Computed values

formula  space group  system  measured  method  calculated energy gap [eV]
SnGe₅N₈  F4̄3m, no. 216  -  -  HISS  3.9
Al₃InP₄  I4̄2m, no. 121  -  -  hybrid DFT (HSE06)  2.4
Ta2NbSi  Ama2  -1% biaxial strain in the (010) plane  -  hybrid DFT (HSE06)  0.0
TaO  R3̄m, no. 166  P = 16 GPa  -  DFT-PBEsol  0.0
MnVZr₂  R3̄m, no. 166  lattice parameters set to Zr₂VW values  -  hybrid DFT (HSE06)  0.0
Sn3O4  P21/c  -  Sn3O4 (P21/c): band gap 2.46 eV (powder, nanostructure, UV-vis diffuse reflectance)  hybrid DFT (HSE06)  2.5
In₄S₄TeSe  Imm2, no. 44  +4.5% shear, axes [010] and [001]  -  r2SCAN+D3(BJ)  1.9
TiGeO₄  I4̄m2, no. 119  +1% isotropic strain within the (001) plane  -  M06  4.5
ZrSrO₃  C2/m, no. 12  -  -  HISS  6.1
Zn₄S₂SeTe  Pm, no. 6  -  -  hybrid DFT (HSE06)  2.0
PbSr₄Te₅  I4/m, no. 87  -  -  TASK  2.7
orthorhombic InYO₃  -  +0.75% shear, axes [001] and [010]  unstrained InYO3 (P63cm): band gap 3.8 eV (powder, diffuse reflectance edge)  HISS  5.2